KEuPO4 (Pnma): theory against experiment

Volume
- calculated, DFT-r2SCAN: 13.99 Å³/atom
- expt.: 14.10 Å³/atom (diffraction)